DFT results

Compound	Symmetry	observed	Method	Result
ZnRh2Mo	P4/mmm	-	r2SCAN	⟨q_Bader⟩(Mo) 0.81 e; ⟨q_Bader⟩(Rh) -0.59 e; ⟨q_Bader⟩(Zn) 0.37 e
CrWSi4	P4/mmm	-	r2SCAN	worst-axis ρ0λ 86.3 ×10⁻¹⁶ Ω m²
Sn2InAu	Cmcm	-	r2SCAN	In-site Vzz -7.35 ×10²¹ V/m²; EFG asymmetry parameter η at the In site 0.79; absolute value of eQV_zz/h at the indium nucleus 137 MHz; highest-frequency In NQR line 21.7 MHz; Sn-site Vzz 4.68 ×10²¹ V/m²; EFG asymmetry parameter η at the Sn site 0.35
FeSc6S2	P-62m	-	r2SCAN	mean combined spin moment of each Fe atom and the polarization it induces 1.73 Bohr magnetons
InRh2Pu2	P4/mbm	-	r2SCAN	net magnetic moment μ 1.98 Bohr magnetons per atom
YRh4Ga6	P-6m2	-	r2SCAN	interband contribution to ε2 at 0.5 eV 81; interband contribution to ε2 at 0.75 eV 70; interband contribution to ε2 at 1 eV 52; interband contribution to ε2 at 1.25 eV 31; interband contribution to ε2 at 1.5 eV 20; interband contribution to ε2 at 2 eV 17
Al2MgTe2Se2	C2	-	r2SCAN+rVV10	Se-site Vzz -16.0 ×10²¹ V/m²; EFG asymmetry parameter η at the Se site 0.65
Mo2MnB2	P4/mbm	-	r2SCAN	electronic DOS at the Fermi energy 0.33 per eV per atom
Rb2LiCdBr5	Cmc21	-	r2SCAN+rVV10	hole effective mass along [100] 1.2 m₀; effective mass of holes in the c direction 17 m₀
Pd2MgSc3	P4/mmm	-	r2SCAN	interband contribution to ε2 at 3 eV 5.9; interband contribution to ε2 at 5 eV 10
Ir3Rh3Cr2	Pm	-	r2SCAN	worst-axis ρ0λ 14.5 ×10⁻¹⁶ Ω m²
Ca4TiSn3Si4O20	P-1	-	r2SCAN	number of 3p electrons per silicon atom in filled states 0.9; centre of gravity of the occupied Si 3p states with respect to the top of the valence band -3.89 eV; number of 2p electrons per oxygen atom in filled states 5.1; centre of gravity of the occupied O 2p states with respect to the top of the valence band -2.19 eV
C20H20Cl4I2N4	P-1	-	r2SCAN+rVV10	hull distance 326 meV atom⁻¹; energy of cohesion 4.60 eV per atom; crystal density 2.08 g/cm³; formation energy with SOC -0.038 eV per atom
VUBa2O6	R-3m	-	r2SCAN+U	atomic volume 14.7 Å3/atom
ZnCaGe2N4	I-4	-	r2SCAN	ΔEf -0.49 eV per atom
Nb2Ti3	I4/mmm	-	r2SCAN	net magnetic moment μ 0.00 Bohr magnetons per atom
C14H11DyN2O11	P-1	-	r2SCAN+rVV10	me* (22° from c*) 3.2 m₀; electron m* at 25° relative to [111] 7.4 m₀; me* at 17° from the (100) plane normal 12 m₀
AgBa3Te2O9	P-3m1	-	r2SCAN	Ag-site Vzz -3.00 ×10²¹ V/m²; EFG asymmetry parameter η at the Ag site 0.00; Te-site Vzz -3.06 ×10²¹ V/m²; EFG asymmetry parameter η at the Te site 0.00
Ir12Sc2B7	P-6	-	r2SCAN	ΔEf -0.45 eV per atom
Mg11Y3	Immm	-	r2SCAN	closest Mg–Mg contact distance 2.87 Å; shortest Y–Mg distance 3.28 Å
AlMgSc2	P4/mmm	-	r2SCAN	worst-axis ρ0λ 31.1 ×10⁻¹⁶ Ω m²
MnLuPO	Pmc21	-	r2SCAN	ΔEf -1.84 eV per atom
GaPtMg2	P63/mmc	-	r2SCAN	shortest Pt–Ga distance 2.52 Å; shortest Mg–Pt distance 2.87 Å
Al2Na2Sb3	P21/c	volume 28.07 Å³/atom (293 K, diffraction)	r2SCAN+rVV10	atomic volume 27.8 Å3/atom